DFT results

r²SCAN gives KTaO3 (Pm-3m, no. 221) a mean electron effective mass of 0.42 m_e. Experimentally, it has an electron mass of 0.5 m_e (density-of-states, degenerate n-type, Schottky barrier tunnelling).
GW (G0W0@PBE) gives TiSnS4 (P3m1, no. 156) (-2% biaxial strain in the (0001) plane) a calculated band gap of 1.0 eV.
rev-vdW-DF2 gives 1T-TiSe2 (P-3m1) a formation energy of -1.2 eV/atom.
GGA-PBE predicts that L21 Ru2FeSn (remark: doubtful) has a volume of 15 Å³/atom. As measured, it has a volume of 14.91 Å³/atom (diffraction).